Simulation summary

Ge2HfNbNi in C2/m, no. 12 by PET-OMat-S (machine-learned potential) → K_0 163 GPa
HfZrFe4 in F-43m by PBEsol+DMFT → largest lasting magnetic moment of any d shell in the paramagnetic regime 0.791 μB, largest instantaneous d-electron local moment 1.961 μB
Al3Cu8GaY2 in P-4m2, no. 115 by SevenNet-l3i5 (machine-learned potential) → mean atomic volume 15.0 Å³/atom
HfFe6Sn6 in P6/mmm, (10-11) surface, 12.2 Å film by r²SCAN (remark: not the ground state) → electronic density of states near the Fermi level (within about 0.2 eV) 0.485 states/eV per atom, near-E_F spin polarization -22.25 %, largest atomic spin magnetic moment 2.954 μB
AgCa2 in Pnma, no. 62 by PBEsol → ΔH_f -0.21 eV/atom
CNNbZr in Pmm2, no. 25 by r²SCAN → electronic density of states near the Fermi level (within about 0.4 eV) 0.317 states/eV per atom
Pd6PtRh in P4/mmm, no. 123, neutral rhodium vacancy, supercell size: 32 atoms, reference: pure elements by PET-MAD-S 1.6 (machine-learned potential) → energy of formation 1.13 eV
AsLa8Si5 in I-4, no. 82, neutral boron at an interstitial site, supercell size: 28 atoms, reference: pure elements by optB88-vdW (remark: doubtful: it includes the strain energy of another functional's geometry) → energy of formation 0.64 eV
CdPb3SeTe3 in Cm, no. 8 by HISS → average electron effective mass 0.20 m₀
CsAuCdTe2 in C2/m, Sb substituting for Te, 1 in 12 by PBEsol → unit-cell parameter a 6.969 angstrom, b-axis lattice constant 14.20 angstrom, cell parameter along the c axis 7.087 angstrom, mean dopant-site bond length (CN = 3) 2.729 angstrom, relative change in volume per atom -0.677 %
BRh6Ti2(111) slab in Fm-3m, no. 225, 4.5 Å thick film by r2SCAN+rVV10 → electronic density of states near the Fermi level (within about 0.2 eV) 1.254 states/eV per atom
GaLa2Ni2(100) slab in P4/mbm, no. 127, 10.8 Å thick film by LDA → work function 2.80 eV
As3Pd4Sr2(100) slab in I-4m2, no. 119, 8.5 Å thick film by HSE12s → work function 3.87 eV
double perovskite Ba2INaO6 by HSE06 → theoretical bandgap 3.55 eV
Al3Cu2PtTi4 in Amm2, no. 38 by PET-OMat-S (machine-learned potential) → shear modulus (VRH average) 50.98 GPa, Young's modulus E in the Hill approximation 135.0 GPa, maximum phonon frequency at Γ (simulation cell) 334.0 1/cm, energy relative to the composition-weighted average of Ti2CuAl2 and Ti2CuPt2 in their I4mm forms -36.13 meV per atom, ν_H 0.324, longitudinal sound velocity v_l (polycrystalline) 5.467 km/s
HfSeTe in Cm, no. 8, two-dimensional (2D) nanosheet, 1L by HISS (remark: doubtful: this k-mesh is coarse for a metal) → CBM depth below vacuum 4.73 eV
MgPt2Si2Y(11-20) slab in P-3m1, no. 164, 6.3 Å thick film by PBEsol → theoretical bandgap 0.00 eV
Co3Fe2Mn4NiPd2 in I4mm, no. 107 by r2SCAN+rVV10 → magnetic moment 2.36 μB/atom
H5MgRb3 in I4/mcm, no. 140 by PBEsol+D3 → theoretical largest spacing between adjacent energy levels near the Fermi level 2.862 eV, theoretical E_gap (HOMO-LUMO) 2.862 eV
Ni2Pt2W in C2/m, no. 12, neutral tungsten vacancy, supercell size: 30 atoms, reference: pure elements by HSE06 (remark: doubtful: it includes the strain energy of another functional's geometry) → energy of formation 3.60 eV
Mo2V3W3(010) slab in Immm, no. 71, 6.5 Å thick film by HSE06 (remark: doubtful: it includes the strain energy of another functional's geometry) → surface energy σ 3.50 J m⁻²
As4BaGa2MgSr in Cm, no. 8 by SevenNet-0 (machine-learned potential) → ΔH_f -0.76 eV/atom
Ca2Cu4GaSi3 in P-4m2, no. 115, neutral calcium antisite on the copper site (site 1 of 3), supercell size: 30 atoms, reference: pure elements by HSE06 (remark: doubtful: it includes the strain energy of another functional's geometry) → energy of formation 2.30 eV
Cu6La2Sr, (10-10)-oriented film, thickness ≈ 13 Å, indexed as {11-20} in the underlying hexagonal cell, Li substituted for the outermost Cu by HISS → theoretical bandgap 0.00 eV
Au2HfZr3(110) slab in P4mm, no. 99, 6.9 Å thick film by PBEsol → work function 3.85 eV
CoPb3Zr5 in P63/mcm, no. 193, aluminum replacing cobalt, on 1 of 4 sublattice sites by r²SCAN → unit-cell parameter a 8.781 angstrom, cell parameter along the c axis 5.910 angstrom, mean dopant-site bond length (CN = 6) 2.720 angstrom, relative change in volume per atom 0.692 %
Cd2HgS3 in P3m1, no. 156, neutral cadmium vacancy (site 2 of 2), supercell size: 24 atoms, reference: pure elements by LDA (remark: doubtful: it includes the strain energy of another functional's geometry) → energy of formation 4.01 eV
InPd2 in C2/m, no. 12 by r2SCAN+rVV10 → ΔH_f -0.58 eV/atom; vs lab value: InPd2 (Pnma): formation enthalpy = -181.2 kJ/mol (powder, 320 K, liquid-tin solution calorimetry)
CoNi2 in I4/mmm, no. 139 by PBEsol → electronic density of states near the Fermi level (within about 0.4 eV) 1.172 states/eV per atom, near-E_F spin polarization -64.15 %, largest atomic spin magnetic moment 1.666 μB
U2BiN2 in I4/mmm, (101) surface, 11.0 Å film by LDA (remark: doubtful: it includes the strain energy of another functional's geometry) → surface energy σ 1.56 J m⁻²
ZrTiAs, (100) film, about 8 Å thick by HSE06 → work function 3.73 eV
Al2As2GaInSb2 in Cm, no. 8 by r²SCAN → D_calc 4.810 g/cc, ⟨d_NN⟩ 2.543 angstrom, unit-cell parameter a 15.72 angstrom, b-axis lattice constant 4.254 angstrom, cell parameter along the c axis 7.347 angstrom, ∠(a, c) of the conventional cell 117.4 degrees